Calculated properties

crystal & space group & system & functional & remark & result & measured \\
\hline
fcc Ar & Fm-3m & at 3 GPa & r2SCAN+D3(BJ) & doubtful & hole mass (harmonic mean over directions) 1.682 m_e & - \\
SnW2S8 & No. 164 & - & r2SCAN+D3(BJ) & - & calculated band gap 0.00 eV & - \\
CoNi5 & C2/m & +2% biaxial strain in the (001) plane & DFT-PBEsol & - & volume 10.7 Å³ per atom & - \\
AuCu3 & No. 25 & - & DFT-r2SCAN & - & bulk modulus 157 GPa & AuCu3 (phase not stated): bulk modulus 151.8 GPa (300 K, cubic, from single-crystal elastic constants) \\
KAgC2N2 & No. 166 & under uniaxial strain of -2% in the [1-100] direction & DD-RSH-CAM & - & calculated smallest direct gap 7.228 eV & - \\
MnP-type RhGe & - & - & r2SCAN+rVV10 & - & density of states within about 0.2 eV of the Fermi level 0.443 states/eV per atom & - \\
MgLaPd & No. 12 & pressure: 2 GPa & DFT-PBEsol & - & density of states within about 0.2 eV of the Fermi level 0.816 states/eV per atom & - \\
RbKPb2Sb2 & No. 156 & - & r2SCAN+SOC & - & volume 39.5 Å³ per atom & - \\
BaCdSb2 & No. 129 & - & DFT-r2SCAN & - & density 6.292 g/cm³; mean distance to the nearest neighbour 3.178 Å; lattice constant a 4.575 Å; lattice constant c 12.44 Å; mean distance from the Cd site to its 4 nearest neighbours 2.938 Å & BaCdSb2 (SrZnBi2 type, I4/mmm): density 6.56 g/cm³ (single crystal, X-ray density, X-ray diffraction) \\
C16H24Cl2N2O4 & No. 2 & - & r2SCAN+D3(BJ) & - & volume 8.5 Å³ per atom & volume 8.71 Å³/atom (100 K, diffraction) \\
NaCl3 & R-3m & +0.5% uniaxial strain along [1-100] & PET-OMat-S (machine-learned potential) & - & volume 30.7 Å³ per atom & - \\
antiperovskite Lu3AlC & - & - & DFT-HSE06 & - & density of states within about 0.2 eV of the Fermi level 0.088 states/eV per atom & - \\
Na2CuSbS4 & No. 42 & - & BEEF-vdW & - & calculated band gap 0.78 eV & - \\
UPdIn & P-62m & - & BEEF-vdW & doubtful: it includes the strain energy of another functional's geometry & energy of formation -0.24 eV per atom & - \\
V3Ag & No. 221 & pressure: 2.5 GPa & DFT-PBEsol & - & volume 13.8 Å³ per atom & - \\
TaAl8 & No. 139 & - & DFT-r2SCAN & - & volume 16.0 Å³ per atom & - \\
Pd4CoNiIn6 & I4/mmm & - & HSEsol & - & volume 16.4 Å³ per atom & - \\
FeBi2O6 & No. 58 & pressure: 10 GPa & DFT-r2SCAN & - & longest distance from Bi to its first shell of neighbours 2.238 Å; change in volume -11.48 % & - \\
MnReB8 & No. 10 & - & DFT (LDA) & - & density of states within about 0.2 eV of the Fermi level 0.253 states/eV per atom; spin polarisation near the Fermi level -7.44 %; largest spin moment on one atom 0.521 μB & - \\
AgAu4InSn2 & No. 25 & - & SG4 & - & volume 19.4 Å³ per atom & - \\
Nb2V2Pt & Pm & Pm order with 55% unlike pairs & revTPSS & doubtful: it includes the strain energy of another functional's geometry & energy relative to the P2/m order 6.879 meV/atom & - \\
Cu3Ga3Se4Te2 & No. 8 & - & rVV10 & - & energy of formation -0.21 eV per atom & - \\
YSc2ZnN & No. 123 & - & HISS & without LO-TO splitting & top optical phonon 471 cm⁻¹ & - \\
Sn3Bi2Se3Te3 & No. 12 & (010) plane strained biaxially by +3% & DFT-HSE06 & - & density of states within about 0.4 eV of the Fermi level 0.219 states/eV per atom & - \\
NaGeBiTe3 & No. 156 & uniaxial [0001] strain of +2%, laterally clamped & DFT-HSE06 & - & mean electron mass 0.18 electron masses & - \\
MnAu5 & No. 59 & spin-unpolarized & DFT (LDA) & doubtful: it includes the strain energy of another functional's geometry & energy relative to the ferromagnetic start 1550 meV per Mn atom & - \\
PbMgSeTe & No. 99 & - & TASK & - & hole mass (harmonic mean over directions) 0.176 m_e & - \\
oxide argyrodite Li6PO5Br & - & (001) plane strained biaxially by +1% & HSE06+BSE & - & binding energy of the lowest direct exciton 0.850 eV; energy of the lowest bright exciton 6.159 eV; refractive index at 589 nm with excitons 1.773 & - \\
InGaSSe & - & 2D form, both in-plane lattice constants changed by +1.5% & GLLB-SC & - & hole mass (harmonic mean over directions) 0.650 m_e & - \\
IrPtSi2 & No. 26 & - & rVV10 & - & density of states within about 0.2 eV of the Fermi level 0.156 states/eV per atom & - \\
SrCaSc4O8 & No. 38 & constrained to the SrCaY4O8 lattice & DFT-PBEsol & - & mean electron mass 0.99 electron masses & - \\
EuAgTeF & P4/nmm & - & SevenNet-l3i5 (machine-learned potential) & - & elastic constant C44 17.31 GPa; Poisson's ratio (Hill average) 0.326; longitudinal speed of sound in a polycrystal 3.016 km/s; transverse speed of sound in a polycrystal 1.532 km/s; elastic Debye temperature 180.4 K & - \\